Calculated properties

Ti$_2$Nb$_3$Ga$_3$ intermetallic (space group P6$_3$/mcm) | r²SCAN | mass per unit volume 7.35 g/cc | formation energy ΔE$_{cp}$ relative to the most competing phases 56 meV per atom | cohesive energy of the solid 5.06 eV per atom | DOS at the Fermi level 0.77 per eV per atom
Mg(OH)F (space group P21/m) | vdW-DF3-opt2 | exfoliation energy 33.3 meV/Å^2
sodium yttrium indium selenide NaY$_2$InSe$_4$ (space group C2/m) | r2SCAN+rVV10 | mass per unit volume 4.89 g/cc | formation energy ΔE$_{cp}$ relative to the most competing phases 33 meV per atom | cohesive energy of the solid 4.64 eV per atom
ZrNi$_3$ intermetallic (space group Pmmn) | PBE | cell volume per atom 13.3 Å³ per atom [lab value: ZrNi3 (P63/mmc): volume = 13.13 Å³/atom (diffraction)]
Na2 O4 Te1 (space group P2/c) | PBE | mass per unit volume 3.53 g/cc | formation energy ΔE$_{cp}$ relative to the most competing phases 60 meV per atom | cohesive energy of the solid 3.78 eV per atom [lab value: Na2 O4 Te1 (orthorhombic, Pbcn): density = 4.28 g/cm³ (measured density)]
cubic perovskite CsCaF$_3$ (space group Pm$\bar{3}$m) | r²SCAN | mass per unit volume 4.14 g/cc | formation energy ΔE$_{cp}$ relative to the most competing phases -22 meV per atom | cohesive energy of the solid 4.82 eV per atom
strontium bismuth nickel oxide Sr$_2$BiNiO$_6$ (space group I4/m) | r²SCAN | mass per unit volume 6.91 g/cc | formation energy ΔE$_{cp}$ relative to the most competing phases 120 meV per atom | cohesive energy of the solid 4.61 eV per atom
nickel oxide Ni$_9$O$_{10}$ (space group C2/m) | r2SCAN+U | largest atomic magnetic moment 1.66 μB | magnetisation μ$_{0M}$ 0.00 T | E(lowest non-FM order) − E(FM) -64.1 meV per magnetic atom